Computed values

* RuNiAl3 in I4mm: DFT-PBEsol (remark: without LO-TO splitting) maximum zone-center phonon frequency (no LO-TO splitting) 426 cm-1
* WCrPN in P3m1: DFT-PBE (remark: doubtful) calculated density 10.31 g/cm^3, ⟨dNN⟩ 2.197 Å, lattice constant a 2.942 Å, c 12.06 Å, average distance d_avg from N to the 6 nearest atoms 2.151 Å, average distance d_avg from P to the 6 nearest atoms 2.403 Å
* Mo3SeS2Te3, 2D sheet: rSCAN (remark: doubtful) EA 3.6 eV
* dhcp Al in P63/mmc: DFT-PBE lattice constant a 2.853 Å, c 9.412 Å
* vacancy-ordered double perovskite Cs2SnCl6 in Fm-3m, (110) surface, 11.0 Å film: HSE06@PBE calculated Eg (direct) 4.072 eV; vs measured: bulk Cs2SnCl6 (Fm-3m): optical gap = 4.66 eV (diffuse reflectance)
* Ag2PbO2 in C2/c, Mg substituting for Ag (MgAg) (6-fold site), Mg doping level: 12.5%: DFT-PBE (remark: doubtful) total magnetic moment per cell 0.103 Bohr magnetons, largest local magnetic moment (spin contribution) 0.006 Bohr magnetons
* Zn2SeTe (11-20) surface in P3m1, 8.2 Å thick layer: LAK valence band maximum below the vacuum level 5.7 eV
* NaAgClBr (11-20) surface in R3m, 8.3 Å thick layer: DFT-PBE valence band maximum below the vacuum level 5.7 eV
* ε-MoO3, 2D sheet, 1 ML: rev-vdW-DF2 ⟨dNN⟩ 1.769 Å, thickness d from the bottommost to the topmost atom 6.320 Å, lattice constant a 3.688 Å, length of lattice vector b 3.877 Å
* Hf3Zr2N5 in R-3m: DFT-PBEsol formation enthalpy -2.0 eV atom⁻¹
* PtCuAl4 in P4/mmm, neutral Pt interstitial, 24-atom cell, from the pure elements: DFT-PBEsol defect formation energy -2.3 eV
* Pb5Sb in R32, neutral Pb antisite on the Sb site (PbSb), supercell of 24 atoms: SCAN electronic density of states near the Fermi level (within about 0.4 eV) 0.521 states/eV per atom